- Ag2In intermetallic (space group I41/amd), (101) surface, film thickness 8.2 Å: r²SCAN calculated bandgap 0.0 eV
- ScGe (scandium monogermanide) (space group P21/m): HSE06 calculated bandgap 0.0 eV
- BaCrO4 (barium chromate(VI)) (space group Pnma), (100) surface, film thickness 13.5 Å: HSEsol calculated bandgap 4.0 eV; vs experiment: bulk BaCrO4 (Pnma): optical gap 2.63 eV (at an unstated temperature)
- ScRhCuAl intermetallic (space group F-43m), (110) surface, film thickness 6.5 Å: HISS calculated bandgap 0.0 eV
- VBiO3 (space group Pnma), (100) surface, 11.2 Å film: r²SCAN calculated bandgap 0.3 eV
- V6GaPd intermetallic (space group Pm-3): r²SCAN calculated bandgap 0.0 eV
- RuN2 (ruthenium dinitride) (space group Pnnm): optPBE-vdW calculated bandgap 0.0 eV
- Ca3Mg2Al7 intermetallic, (100) surface slab, thickness ≈ 14 Å, indices referred to the ordered cell: LDA calculated bandgap 0.0 eV
- V8Ru intermetallic (space group I4/mmm), (101) surface, film thickness 8.4 Å: HSE06 calculated bandgap 0.0 eV
- double perovskite La2MgO6Pt, (010) surface, film thickness 8.5 Å: HSE06 calculated bandgap 1.9 eV
- Ga2S2Te (space group I41md): HSE06 calculated bandgap 3.1 eV
- yttrium hafnium nitride YHf5N6 (space group C2/m), (010) surface, film thickness 9.6 Å: vdW-DF-cx calculated bandgap 0.0 eV
- CoPdSb2 (space group P-3m1), (10-10) surface, 6.8 Å film: PBEsol calculated bandgap 0.0 eV
- Al5AsP2Sb2 (space group Imm2), (100) surface, film thickness 8.2 Å: PBEsol+D3 calculated bandgap 1.1 eV
- As2Ni3Sb2 (space group P21/c), (010) surface, film thickness 9.5 Å: BEEF-vdW calculated bandgap 0.0 eV
- Ru2CoAl3 intermetallic (space group P-3m1), (10-10) surface, film thickness 10.8 Å: HSE06 calculated bandgap 0.0 eV
- TiTe2 (titanium(IV) telluride) (space group P63mc), freestanding sheet, 1 monolayer: HSE06+D3(BJ) calculated bandgap 0.0 eV; vs experiment: bulk TiTe2 (P-3m1): band gap 0 eV (metallic, no gap)
- MoPt2SiGe2 (space group Pmc21), (110) surface, 9.9 Å film: r²SCAN calculated bandgap 0.0 eV
- sodium tantalum bromide NaTaBr6 (space group C2/m): vdW-DF-cx calculated bandgap 1.8 eV
- Mn5Fe2Ni3 intermetallic (space group P4/mmm), (110) surface, film thickness 8.1 Å: r²SCAN calculated bandgap 0.0 eV
- InS3Si (space group P-31m): HSE06+D3 calculated bandgap 2.3 eV
- CdMgSeTe (space group R3m), (11-20) surface, film thickness 4.4 Å: HSE06 calculated bandgap 3.3 eV
- OSbYZn (space group P4/nmm), (100) surface, film thickness 8.1 Å: HSE06 calculated bandgap 1.0 eV
- InGaSSe (space group P2/m), (100) surface, 18.9 Å film: LDA calculated bandgap 0.0 eV